Computed values

TaNbCu3Al3 (P4mm), +3% biaxial strain in the (001) plane by HSEsol -> volume 14.8 Å³/atom
Li3N (trilithium nitride) (Pm-3m, cubic), uniaxial [001] strain of -2% by WC -> volume 14.5 Å³/atom [expt.: unstrained Li3N (P6/mmm): volume = 11.36 Å³/atom (diffraction)]
Sc2Pd2Zn (C2/m) by SOGGA -> volume 17.5 Å³/atom
YCuOSe (P4/nmm, tetragonal), at 5 GPa by r2SCAN+rVV10 -> volume 15.4 Å³/atom